DFT results

The (11-20) facet of wurtzite Si0.5Ge0.5 (space group P63mc) (hydrogen-terminated film, 9.9 Å thick) was studied in PBE, where its γ (relative to bulk and molecular H2) equals 0.243 J/m2.
Within HSEsol, a neutral vacant nitrogen site (next to 3 In and 3 Sc) in ScInGaN3 (space group P3m1) (supercell of 24 atoms) is found to have a calculated largest gap near EF of 1.610 eV, a calculated electronic gap between occupied and empty levels of 0.000 eV, a M_tot per cell of 0.997 Bohr magnetons and a highest spin moment of any atom of 0.094 Bohr magnetons.
Within PBE+D3, a nanosheet of monoclinic InSe (number of layers: 2) is found to have a valence band maximum below the vacuum level of 5.45 eV.
Within r2SCAN, an iron dopant on a nickel site (next to 1 Au, 3 Cu, 6 Ni and 4 Sn) in Ni4AuCuSn2 (space group R-3m) (with 25% iron) is found to have a near-Fermi-level density of states (DOS, window half-width ≈ 0.4 eV) of 0.612 states/eV per atom, a DOS spin polarization near EF of -29.73 %, a M_tot per cell of 2.593 Bohr magnetons and a highest spin moment of any atom of 2.626 Bohr magnetons.
A bromine dopant on an iodine site (3-fold site) in Cr5P4I4 (space group P3m1) (sublattice concentration 1/8) was studied in PBEsol, where its near-Fermi-level density of states (DOS, window half-width ≈ 0.4 eV) equals 0.337 states/eV per atom, its DOS spin polarization near EF equals 30.21 %, its M_tot per cell equals 25.07 Bohr magnetons and its highest spin moment of any atom equals 2.488 Bohr magnetons.
Within PBEsol, a neutral oxygen interstitial defect in hexagonal WC (supercell of 36 atoms) (remark: doubtful: the average over energy may be far from the value at the Fermi level itself, and can even change the other way) is found to have a near-Fermi-level density of states (DOS, window half-width ≈ 0.4 eV) of 0.163 states/eV per atom.
In the lab, HfO2 (phase not stated) shows an electron affinity of 2.5 eV. Within PBEsol, the (100) facet of t-HfO2 (film thickness 7.1 Å) is found to have a CBM depth below vacuum of 2.03 eV.
The (100) surface of TaMoC2 (space group Imm2) (8.8 Å film) was studied in PET-OMAD-S (machine-learned potential), where its surface energy σ equals 3.18 J/m2.
Within r2SCAN, ordered Hf0.75Zr0.25Al3 (space group Amm2) is found to have an E_form of -0.46 eV per atom.
Within SCAN, the (110) surface of diamond cubic Si (space group Fd-3m) (9.6 Å film, hydrogen-capped) is found to have a valence band maximum below the vacuum level of 4.90 eV.
Within r2SCAN, Pd12In3Pb (space group Im-3m) (remark: doubtful) is found to have a near-Fermi-level density of states (DOS, window half-width ≈ 0.4 eV) of 0.572 states/eV per atom.
A nanosheet of CdGeI6 (space group P312) (number of layers: 2) was studied in r2SCAN+D3(BJ), where its calculated smallest valence-to-conduction band gap at the same k-point equals 0.344 eV.
A nitrogen dopant on an oxygen site in α-Al2O3 (sublattice concentration 1/24) was studied in SevenNet-0+D3(BJ) (machine-learned potential), where its energy of substitution equals 5.36 eV.
CsZnBAsPO8 (space group P1) was studied in MACE-MPA-0 (machine-learned potential), where its E_form equals -2.10 eV per atom.
A niobium dopant on a tungsten site in a sheet of WSe2 (with 6.25% niobium) was studied in PBE, where its electron work function equals 5.11 eV.
Experimentally, ZnTe (P63mc) has a band gap of 2.3 eV (nanostructure, micro-photoluminescence of single nanowires at room temperature). Within PBEsol, a chlorine dopant on a tellurium site in wurtzite ZnTe (sublattice concentration 1/18) is found to have a calculated largest gap near EF of 0.978 eV and a calculated electronic gap between occupied and empty levels of 0.000 eV.